First-principles data

PET-OMAD-S (machine-learned potential) predicts that In1 Mo3 S3 [#176] has a G_VRH of 27.57 GPa, a VRH-averaged elastic modulus E of 66.91 GPa, an elastic constant C11 of 36.40 GPa, an elastic constant C12 of 7.47 GPa, an elastic constant C13 of 31.96 GPa and an elastic constant C33 of 290.8 GPa.
Stillinger-Weber (force field) predicts that Cd1 Hg1 Te4 Zn2 [#156] has a G_VRH of 19.01 GPa, a VRH-averaged elastic modulus E of 50.43 GPa, an elastic constant C11 of 80.51 GPa, an elastic constant C12 of 37.82 GPa, an elastic constant C13 of 31.97 GPa and an elastic constant C33 of 72.36 GPa.
DFT-LDA predicts that cubic PbZrO3 [Pm-3m] has a G_VRH of 86.09 GPa, a VRH-averaged elastic modulus E of 223.0 GPa, an elastic constant C11 of 352.4 GPa, an elastic constant C12 of 96.23 GPa and an elastic constant C44 of 65.64 GPa. When PbZrO3 (Pm-3m) is measured, the C11 is 180 GPa (cubic perovskite, single crystal, paraelectric phase, just above Tc, slightly clamped, Brillouin light scattering) and the C44 is 62.6 GPa (cubic perovskite, single crystal, paraelectric phase, close to the antiferroelectric transition temperature, Brillouin light scattering).
SevenNet-l3i5 (machine-learned potential) gives Cd5 Ni5 Sr2 [#187] a G_VRH of 21.69 GPa, a VRH-averaged elastic modulus E of 58.32 GPa, an elastic constant C11 of 78.05 GPa, an elastic constant C12 of 42.96 GPa, an elastic constant C13 of 54.45 GPa and an elastic constant C33 of 124.8 GPa.
PBE+D3 predicts that ZnGeN2 [R3m] has a G_VRH of 72.62 GPa, a VRH-averaged elastic modulus E of 186.9 GPa, an elastic constant C11 of 257.5 GPa, an elastic constant C12 of 108.0 GPa, an elastic constant C13 of 71.48 GPa and an elastic constant C33 of 296.7 GPa.
PET-OMat-S (machine-learned potential) predicts that Pt1 Si1 V1 [#189] (remark: not the ground state) has a G_VRH of 82.60 GPa, a VRH-averaged elastic modulus E of 214.1 GPa, an elastic constant C11 of 292.4 GPa, an elastic constant C12 of 125.2 GPa, an elastic constant C13 of 131.5 GPa and an elastic constant C33 of 225.1 GPa.
PET-OMAD-S (machine-learned potential) gives In4 S5 Se1 [#5] a G_VRH of 23.32 GPa, a VRH-averaged elastic modulus E of 63.35 GPa, a Poisson's ratio νH in the Hill approximation of 0.358, a polycrystalline longitudinal sound velocity of 4.528 km/s, a transverse acoustic velocity vT in polycrystalline form of 2.129 km/s and an elastic Debye temperature θD of 252.6 K.
PBE+D3(BJ) gives Ga1 In1 S2 [#160] (at the lattice parameters of InGaSe2) a G_VRH of 11.12 GPa, a VRH-averaged elastic modulus E of 25.07 GPa, an elastic constant C11 of 60.16 GPa, an elastic constant C12 of 10.63 GPa and an elastic constant C13 of 0.95 GPa.
vdW-DF-C09 gives pyrite IrO2 a G_VRH of 149.7 GPa, a VRH-averaged elastic modulus E of 390.5 GPa, an elastic constant C11 of 497.6 GPa, an elastic constant C12 of 250.1 GPa, an elastic constant C44 of 170.0 GPa and a Poisson's ratio νH in the Hill approximation of 0.304.
DFT (PBE) predicts that Ru1 Sb1 V1 [#216] (at the lattice parameters of NbRuSb) has a G_VRH of 40.34 GPa, a VRH-averaged elastic modulus E of 108.4 GPa, an elastic constant C11 of 178.2 GPa, an elastic constant C12 of 84.41 GPa and an elastic constant C44 of 36.49 GPa.
PET-OMAD-S (machine-learned potential) predicts that C2 Ta3 [#160] has a G_VRH of 85.08 GPa, a VRH-averaged elastic modulus E of 229.1 GPa, an elastic constant C11 of 415.8 GPa, an elastic constant C12 of 129.7 GPa, an elastic constant C13 of 174.5 GPa and an elastic constant C33 of 450.5 GPa.
PET-MAD-S 1.6+D3(BJ) (machine-learned potential) gives Ga4 S1 Se2 Te1 [#156] a G_VRH of 18.17 GPa, a VRH-averaged elastic modulus E of 45.52 GPa, an elastic constant C11 of 93.90 GPa, an elastic constant C12 of 25.13 GPa, an elastic constant C13 of 11.96 GPa and an elastic constant C33 of 32.01 GPa.
PET-OMat-S (machine-learned potential) predicts that Pd4 S5 Se3 [#146] has a G_VRH of 11.91 GPa, a VRH-averaged elastic modulus E of 34.14 GPa, an elastic constant C11 of 108.5 GPa, an elastic constant C12 of 76.91 GPa, an elastic constant C13 of 68.47 GPa and an elastic constant C33 of 125.2 GPa.
EAM (force field) predicts that Al has a G_VRH of 25.65 GPa, a VRH-averaged elastic modulus E of 69.06 GPa, an elastic constant C11 of 104.6 GPa, an elastic constant C12 of 59.97 GPa and an elastic constant C44 of 28.15 GPa. Experiment gives Al (Fm-3m) a shear modulus of 27 GPa (291 K), a Young's modulus of 70 GPa (fcc), a C11 of 108.2 GPa (single crystal, 293 K, isothermal), a C12 of 61 GPa (fcc, single crystal, 298 K) and a C44 of 28.5 GPa (single crystal, 293 K, ultrasonic).
EAM (force field) gives awaruite (Ni3Fe) a G_VRH of 69.89 GPa, a VRH-averaged elastic modulus E of 182.9 GPa, an elastic constant C11 of 202.1 GPa, an elastic constant C12 of 137.8 GPa, an elastic constant C44 of 116.8 GPa and a Poisson's ratio νH in the Hill approximation of 0.308. Measurements on it find a C11 of 246 GPa (298 K), a C12 of 153.8 GPa (rectangular parallelepiped resonance) and a C44 of 124 GPa (298 K).
DFT-LDA gives Be2 I1 P1 [#156] (at the lattice parameters of Be2AsI) (remark: doubtful) a G_VRH of 25.21 GPa, a VRH-averaged elastic modulus E of 61.26 GPa, an elastic constant C11 of 126.6 GPa, an elastic constant C12 of 31.23 GPa, an elastic constant C13 of 3.38 GPa and an elastic constant C33 of 44.63 GPa.
PET-OMat-S (machine-learned potential) gives alpha-NaFeO2-type SrHfN2 a G_VRH of 110.2 GPa, a VRH-averaged elastic modulus E of 265.9 GPa, an elastic constant C11 of 312.1 GPa, an elastic constant C12 of 79.94 GPa, an elastic constant C13 of 63.82 GPa and an elastic constant C33 of 321.6 GPa.
PET-MAD-S 1.6 (machine-learned potential) gives Al4 In1 N6 Sc1 [#156] a G_VRH of 85.23 GPa, a VRH-averaged elastic modulus E of 220.6 GPa, an elastic constant C11 of 308.1 GPa, an elastic constant C12 of 116.0 GPa, an elastic constant C13 of 110.0 GPa and an elastic constant C33 of 321.6 GPa.
SevenNet-0 (machine-learned potential) predicts that Bi2 Mn1 V1 [#164] has a G_VRH of 20.33 GPa, a VRH-averaged elastic modulus E of 54.38 GPa, an elastic constant C11 of 73.62 GPa, an elastic constant C12 of 46.37 GPa, an elastic constant C13 of 44.85 GPa and an elastic constant C33 of 82.52 GPa.
PET-OMat-S (machine-learned potential) gives C1 Hf1 N1 Nb1 [#156] a G_VRH of 134.0 GPa, a VRH-averaged elastic modulus E of 341.3 GPa, an elastic constant C11 of 471.1 GPa, an elastic constant C12 of 147.0 GPa, an elastic constant C13 of 129.0 GPa and an elastic constant C33 of 508.6 GPa.
MACE-MPA-0 (machine-learned potential) gives La1 S1 [#225] (at the lattice parameters of LaSe) a G_VRH of 27.99 GPa, a VRH-averaged elastic modulus E of 70.11 GPa, an elastic constant C11 of 107.9 GPa, an elastic constant C12 of 16.77 GPa, an elastic constant C44 of 19.98 GPa and a Poisson's ratio νH in the Hill approximation of 0.252.
PET-OMat-S (machine-learned potential) gives Sr2WMoO6 [Fm-3m] a G_VRH of 51.51 GPa, a VRH-averaged elastic modulus E of 138.4 GPa, an elastic constant C11 of 225.6 GPa, an elastic constant C12 of 108.1 GPa, an elastic constant C44 of 47.19 GPa and a Poisson's ratio νH in the Hill approximation of 0.343.
PET-OMAD-S (machine-learned potential) predicts that Ga1 In1 O3 [#161] has a G_VRH of 74.81 GPa, a VRH-averaged elastic modulus E of 195.9 GPa, an elastic constant C11 of 317.6 GPa, an elastic constant C12 of 148.5 GPa, an elastic constant C13 of 102.1 GPa and an elastic constant C33 of 234.2 GPa.
DFT (PBEsol) predicts that O1 Zn1 [#166] (at the lattice parameters of NiO) has a G_VRH of 96.78 GPa, a VRH-averaged elastic modulus E of 262.3 GPa, an elastic constant C11 of 425.1 GPa, an elastic constant C12 of 233.9 GPa, an elastic constant C13 of 246.9 GPa and an elastic constant C33 of 408.2 GPa. Measurements on unstrained O1 Zn1 (hexagonal, P63mc) find a Young's modulus of 122 GPa (293 K, polycrystal average from single-crystal data). Measurements on unstrained O1 Zn1 (zincite, P63mc) find a shear modulus of 46.8 GPa (single crystal, 298 K).